When ilmenite CdO3Ti in R-3, no. 148 (under 8 GPa) is calculated with r²SCAN, the calculated band gap Eg is 3.58 eV. Experiment gives CdO3Ti (R-3) a band gap of 4.03 eV (film, 174.85 nm, UV-Vis transmission).

When BaCdO2 in P4/nmm, no. 129 is calculated with LDA, the electron effective mass m* is 0.24 m_0.

When In2Mg5Pd in I4/mmm, no. 139 (ε_biax = +1% in the (001) plane, all other strains zero) is calculated with mBEEF (remark: doubtful), the density of states within about 0.2 eV of the Fermi energy is 0.320 states/eV per atom.

When Al4N3P in Cm, no. 8 is calculated with PBEsol (remark: doubtful: the gap is so narrow that the bands may be inverted), the directionally averaged hole effective mass (harmonic mean) is 0.387 m_0.

We ran r2SCAN-L on FePdPt6 in P4/mmm, no. 123 (remark: doubtful: it includes the strain energy of another functional's geometry) and found that its E_form is -0.11 eV per atom.

When Te3Zr in P4/mmm, no. 123 is calculated with LDA (VWN) (remark: doubtful), the density of states within about 0.2 eV of the Fermi energy is 1.011 states/eV per atom and the mean magnitude of the group velocity on the Fermi surface is 4.192 10⁵ m/s.

We ran r²SCAN on Y3TiAl2O9 in P-3m1 and found that its calculated density is 5.392 g/cc, its average distance from each atom to its closest neighbor is 1.997 Å, its length of lattice vector a is 5.274 Å, its c-axis length is 6.552 Å and its average distance from the Y site to its 12 nearest neighbors is 2.650 Å.

We ran PBEsol on Hg4Se2Te3Zn in I-4m2, no. 119 and found that its C44 is 21.57 GPa, its ν (Hill average) is 0.353, its polycrystalline longitudinal elastic wave velocity vl is 2.988 km/s, its transverse acoustic velocity vT in polycrystalline form is 1.423 km/s and its Debye temperature (elastic) is 151.8 K.

When Ge2S3Se5W2 in P3m1, no. 156 is calculated with rev-vdW-DF2, the calculated band gap Eg is 0.00 eV.

We ran r²SCAN on BaPdS3 in P63/mmc and found that its calculated band gap Eg is 0.32 eV.

When AsFeO4 in C2, no. 5 (keeping the FePO4 lattice) is calculated with r²SCAN, the largest atomic spin magnetic moment is 4.006 Bohr magnetons. In experiments on unstrained AsFeO4 (P21/c), the ordered moment is 4.01 μB (for Fe, 4.2 K, time-of-flight neutron powder diffraction).

We ran WC on SiZr2 in I4/mmm, no. 139 and found that its calculated band gap Eg is 0.00 eV. Experiment gives SiZr2 (tetragonal, I4/mcm) a band gap of 0 eV (metallic, no gap).

We ran vdW-DF-C09 on Ag2BaCuF8 in I-4, no. 82 (under 15 GPa) (remark: doubtful: the run may have ended in a false, metastable or unconverged electronic or spin state) and found that its net spin moment is 0.00 μB/atom.

We ran BEEF-vdW on BrCl3O2Ru2 in C2, no. 5 and found that its calculated band gap Eg is 0.00 eV.

When MnS2Te in R-3m, no. 166 ((0001) plane strained biaxially by +1%) is calculated with r²SCAN, the density of states within about 0.2 eV of the Fermi energy is 0.551 states/eV per atom, the mean magnitude of the group velocity on the Fermi surface is 4.845 10⁵ m/s, the spin polarization P close to the Fermi level is 48.28 % and the largest atomic spin magnetic moment is 4.045 Bohr magnetons.

We ran HSE06 on Ag2Br4KRb5 in C2/m, no. 12 ([100] axis strained uniaxially by -2.25%) and found that its electron effective mass m* is 0.62 m_0.